Within DFT (PBEsol), RbNi4As3 (P4/mmm, #123) is found to have a magnetic moment of 0.0 μB/atom.
B20 MnSi was studied in optB86b-vdW, where its magnetic moment equals 0.5 μB/atom. As measured, MnSi (P213) has a saturation moment per atom of 0.2 μB (cubic B20, single crystal, SQUID magnetometry).
PrNdSb (I4/mmm, #139) was studied in r2SCAN meta-GGA (remark: 4f moments left out), where its magnetic moment equals 0.3 μB/atom.
BaSr2O3 (P-3m1, #164) was studied in r2SCAN0, where its magnetic moment equals 0.0 μB/atom.
Within r2SCAN+rVV10, AgCu2AsTe4 (I-42m, #121) is found to have a magnetic moment of 0.0 μB/atom.
LuFe2Al10 (Cmcm) was studied in r2SCAN meta-GGA, where its magnetic moment equals 0.0 μB/atom.
BaHg (Pm-3m, #221) was studied in r2SCAN meta-GGA, where its magnetic moment equals 0.0 μB/atom.
Within HSE06 hybrid DFT, ThTiO4 (I4_1/a, #88) is found to have a magnetic moment of 0.0 μB/atom.
Li8GeO6 (P6_3cm, #185) was studied in r2SCAN meta-GGA, where its magnetic moment equals 0.0 μB/atom.
Within r2SCAN meta-GGA, Cu3RuO6 (R-3, #148) is found to have a magnetic moment of 0.1 μB/atom.
ScZr3N (Pm-3m, #221) was studied in DFT (PBEsol), where its magnetic moment equals 0.0 μB/atom.
Within r2SCAN meta-GGA, Ta6S (P-1, #2) is found to have a magnetic moment of 0.0 μB/atom.
Within r2SCAN meta-GGA, AgSnF6 (P-1, #2) is found to have a magnetic moment of 0.0 μB/atom.
Pb3Sn (P-4m2, #115) was studied in r2SCAN+rVV10, where its magnetic moment equals 0.0 μB/atom.
Within r2SCAN meta-GGA, antiperovskite Ca3AuN (remark: the magnetic order is undecided) is found to have a magnetic moment of 0.1 μB/atom.
Within r2SCAN meta-GGA, La2Ag3Zn (Cm, #8) is found to have a magnetic moment of 0.0 μB/atom.